Simulation summary

GaIn3SeS3 [#6], -2% biaxial strain in the (001) plane by GGA-PBEsol (remark: doubtful: it relaxed to a cell whose proportions differ from the given one's by over 8%) -> calculated E_g 0.62 eV
Ir3Mg [#44], -1.5% biaxial strain in the (001) plane by HSE -> calculated E_g 0.00 eV
PbHgS2 [#115], at 1.5 GPa by PBE0+SOC -> calculated E_g 1.74 eV
AgLa2Mg3 [#25] by HSE03 -> calculated E_g 0.00 eV
La3In2Ga [P-3m1] by optPBE-vdW -> calculated E_g 0.00 eV
Zn2Cd2STe3 [C2] by mBJ -> calculated E_g 1.97 eV
InV4MgN2 [#187] by DFT-LDA -> calculated E_g 0.00 eV
InAl2As2P [Cm] by DD-r2SCANH+SOC -> calculated E_g 1.70 eV
IrRhZnAl [F-43m], -2.4% biaxial strain in the (110) plane by GGA-PBEsol -> calculated E_g 0.00 eV
RhIr [#141] by r²SCAN -> calculated E_g 0.00 eV
Sr2KO6I [#148], +1.5% biaxial strain in the (11-20) plane, other dimensions held by HSE -> calculated E_g 4.51 eV
NbTaAu2Ag4Se7S [#6] by DD-RSH-CAM -> calculated E_g 2.57 eV
MnIrTe4 [#10] by rVV10 -> calculated E_g 0.00 eV
AlGa4YAs6 [#156] by HSE -> calculated E_g 1.25 eV
ordered CdS0.2Te0.8 [#160], +1.6% uniaxial strain along [1-100] by rVV10 (remark: doubtful: the gap is so narrow that the bands may be crossed or inverted) -> calculated E_g 0.06 eV
ScNbCo4 [F-43m], +2% biaxial strain in the (110) plane by AM05 -> calculated E_g 0.00 eV
MgS2 [Pnnm] by HSE -> calculated E_g 3.13 eV
TiSeTe [#12], on the lattice of HfSeTe by optB88-vdW -> calculated E_g 0.00 eV
β-cristobalite silica [#122], +1% uniaxial strain along [100] by HSE -> calculated E_g 7.53 eV; vs observed: unstrained SiO2 (phase not stated): band gap 9.0 eV (indirect)
Hf4AlN4 [#87], at 4 GPa by HSE -> calculated E_g 0.00 eV
LiBeZrAu [F-43m] by MS2 -> calculated E_g 0.91 eV
Ba3Au2Cu2As4 [P-3m1] by HSE -> calculated E_g 0.00 eV
WZn3N4 [#121], -3% biaxial strain in the (100) plane by HSEsol -> calculated E_g 3.07 eV; vs observed: unstrained WZn3N4 (Pmn21): band gap 4.0 eV (powder, diffuse reflectance)
Pd3Sc2Ca [#123] by r2SCAN+rVV10 -> calculated E_g 0.00 eV
Fe5Hf [#216], at 5 GPa by HSE -> calculated E_g 0.00 eV
Lu3LaO6 [#146], on the lattice of LaY3O6 by r²SCAN -> calculated E_g 4.43 eV
Al8Pt3Hg [#221] by r2SCAN+rVV10 -> calculated E_g 0.00 eV
CsNaPdH2 [I4mm] by HSE -> calculated E_g 0.83 eV
Zn2RbBO3Cl2 [#155] by HSE -> calculated E_g 5.54 eV; vs observed: optical gap 6.25 eV (UV absorption edge)
Pt3La [#221] by WC+SOC -> calculated E_g 0.00 eV
K4OI2 [#139] by MS-PBEl -> calculated E_g 1.75 eV
NbTa2AsSb2 [#38] by HSE -> calculated E_g 0.00 eV